Calculations on an indium monovacancy in SrIn<sub>2</sub>Se<sub>4</sub> in Fddd, orthorhombic (32h position, fractional coordinates 0.09, 0.0, 0.95) with r²SCAN+rVV10 with HSE06 band edges (remark: further charges may be stable) yield an E<sub>ZPL</sub> (electron capture, initial charge +1) of 1.29 eV and an E<sub>rel</sub> (e⁻ capture at q = +1) of 1.01 eV. Calculations on O vacancy in Ag3BiO3 in I41 (site 8b at 0.04 0.91 0.66) with r²SCAN with HSE06 band edges (remark: further charges may be stable) yield a (+/2+) defect level above the top of the valence band of 1.02 eV, a (+/2+) defect level below the bottom of the conduction band of 1.60 eV, a (0/+) defect level above the top of the valence band of 1.07 eV, a (0/+) defect level below the bottom of the conduction band of 1.55 eV, a (2-/0) defect level above the top of the valence band of 2.10 eV and a (2-/0) defect level below the bottom of the conduction band of 0.52 eV. With r²SCAN+rVV10 with HSE06 band edges, we obtain for a zinc antisite on the tellurium site in Mg<sub>2</sub>ZnTe<sub>3</sub> in Cc, monoclinic (4a site at (0.38, 0.08, 0.14)) a full width at half maximum of the emission band at 300 K for electron capture at charge +1 of 0.46 eV. Calculations on a (0 0 1) slab of La<sub>8</sub>CoRuRh<sub>2</sub> in P2/m, monoclinic (outermost layer 2 La, subsurface CoRu) with r²SCAN yield a WF of 2.45 eV. With r²SCAN, we obtain for a (2 0 -1) slab of Cu<sub>3</sub>In<sub>2</sub>GaSe<sub>6</sub> in C2, monoclinic (outermost layer 3 Se, subsurface Cu<sub>3</sub>InGa<sub>2</sub> and, on the other side, outermost layer Se, subsurface Cu<sub>3</sub>In<sub>3</sub>Se<sub>4</sub>) a mean E<sub>surf</sub> of 0.41 J m-2 and an average of the principal surface stresses (mean of both faces, tension positive) of 0.3 N/m. Calculations on CuScS<sub>2</sub> in P3m1, trigonal with r²SCAN yield a NN Cu–S separation of 2.26 Å and a NN Sc–S separation of 2.54 Å. With r²SCAN+rVV10 with HSE06 band edges, we obtain for a selenium antisite on the molybdenum site in 3R-molybdenum(IV) selenide (at the defect's most favorable μ limit) a formation energy (E<sub>F</sub> = E<sub>g</sub>/2) of 2.79 eV. With r²SCAN with HSE06 band edges, we obtain for chromium substituting for bismuth in Ca<sub>2</sub>BiGaO<sub>6</sub> in P2<sub>1</sub>/c, monoclinic an unpaired electron number in the q = +2 state of 1, an unpaired electron number in the q = +1 state of 0.00, an unpaired electron number in the q = 0 state of 1 and an unpaired electron number in the q = -1 state of 2. Calculations on F on O's site in HfOS in P213 (in the growth that favours it most) with r²SCAN with HSE06 band edges yield a formation energy E<sub>f</sub> of the defect with charge +1 for a Fermi level at the top of the valence band of -2.18 eV and a formation energy E<sub>f</sub> of the defect with charge 0 for a Fermi level at the top of the valence band of 1.77 eV. With r²SCAN, we obtain for a hole trapped by its own lattice distortion in Ba<sub>2</sub>P<sub>2</sub>TeO<sub>9</sub> in P-1, triclinic a polaron binding energy of 1.00 eV, a trap level above the valence band edge of 2.46 eV and an energy cost of the lattice distortion of 1.46 eV. Calculations on a (1 0 1) slab of LaRu<sub>2</sub>P<sub>2</sub> in I4/mmm, tetragonal (outermost layer P, subsurface Ru) with r²SCAN yield a WF of 4.57 eV. Calculations on the (10-17) surface of TlGdTe2 in R-3m (ending in half a plane of Tl over Te) with r²SCAN+rVV10 yield a perpendicular relaxation of the outermost thallium atoms away from the slab's central plane of -0.23 Å. Calculations on a (1 0 0) slab of selenious anhydride in P4<sub>2</sub>/mbc, tetragonal (outermost layer O, subsurface SeO<sub>2</sub>) with r²SCAN+rVV10 yield a position of filled surface states above the valence band edge of 0.13 eV and an isotropic surface stress f (tensile positive) of -0.2 N/m. With r²SCAN+rVV10 with HSE06 band edges, we obtain for sulfur substituting for chlorine in Rb<sub>2</sub>SeI<sub>2</sub>Cl<sub>4</sub> in I4/m, tetragonal (in equilibrium with the competing phases the host would decompose into) a formation energy (E<sub>F</sub> = E<sub>g</sub>/2) of 0.82 eV. Calculations on the oxygen self-interstitial in KCa<sub>4</sub>(BO<sub>3</sub>)<sub>3</sub> in Ama2, orthorhombic (at the defect's most favorable μ limit) with r²SCAN with HSE06 band edges (remark: further charges may be stable) yield a formation energy E<sub>f</sub> of the defect with charge 0 for a Fermi level at the top of the valence band of 2.33 eV, a formation energy E<sub>f</sub> of the defect with charge -1 for a Fermi level at the top of the valence band of 4.79 eV and a formation energy E<sub>f</sub> of the defect with charge -2 for a Fermi level at the top of the valence band of 7.16 eV. Calculations on copper indium disulfide in Pna2<sub>1</sub>, orthorhombic with r²SCAN yield a formation enthalpy of -0.64 eV atom⁻¹. In experiments on CuInS2 (I-42d), the formation enthalpy is -0.5744 eV/atom. Calculations on a (01-11) slab of Mg<sub>3</sub>Ta<sub>6</sub>O<sub>11</sub> in P-3m1, trigonal (outermost layer half a plane of Mg, subsurface Ta<sub>4</sub>O<sub>5</sub>, from the bulk band edges) with HSE06 yield an IP of 4.58 eV. Calculations on a neutral indium monovacancy in ordered In<sub>0.25</sub>Al<sub>0.75</sub>As in P-43m, cubic (In-rich conditions) with r²SCAN yield an energy of formation of 4.11 eV. With r²SCAN with HSE06 band edges, we obtain for nitrogen substituting for phosphorus in zinc tetraphosphide in P4<sub>1</sub>2<sub>1</sub>2, tetragonal (Wyckoff position 8b at (0.01, 0.9, 0.13), most favourable chemical potential limit for the defect) (remark: further charges may be stable) a formation energy E<sub>f</sub> of the defect with charge 0 for a Fermi level at the top of the valence band of 1.31 eV and a formation energy E<sub>f</sub> of the defect with charge -2 for a Fermi level at the top of the valence band of 4.41 eV. Calculations on a (01-12) slab of ilmenite cadmium metastannate in R-3, rhombohedral (outermost layer O, subsurface O and Cd, from the bulk band edges) with HSE06 yield an electron affinity (EA) of 4.71 eV. Calculations on the (101) surface of Mn7ZnN2 in P4/mmm (ending in Mn2N over 2 Mn) with r²SCAN yield a WF of 4.06 eV. Calculations on chlorine substituting for oxygen in P<sub>4</sub>ON<sub>6</sub> in Pnnm, orthorhombic with r²SCAN with HSE06 band edges yield a full width at half maximum of the emission band at 300 K for electron capture at charge 0 of 0.85 eV. With r²SCAN with HSE06 band edges, we obtain for indium substituting for cadmium in Cu<sub>2</sub>CdSnSe<sub>2</sub>S<sub>2</sub> in C2, monoclinic a (0/+) defect level above the top of the valence band of 0.85 eV and a (0/+) defect level below the bottom of the conduction band of 0.01 eV. Calculations on sulfur substituting for nitrogen next to germanium substituting for aluminum in wurtzite aluminium nitride in P6<sub>3</sub>mc, hexagonal with HSE06 yield a complex binding energy for p-type limit, E<sub>F</sub> = E<sub>v</sub> (positive = bound) of -0.66 eV, a complex binding energy for E<sub>F</sub> = E<sub>v</sub> + E<sub>g</sub>/2 (positive = bound) of -0.66 eV, a complex binding energy for n-type limit, E<sub>F</sub> = E<sub>c</sub> (positive = bound) of 1.19 eV and a complex binding energy for neutral pair from neutral constituents (positive = bound) of 2.10 eV.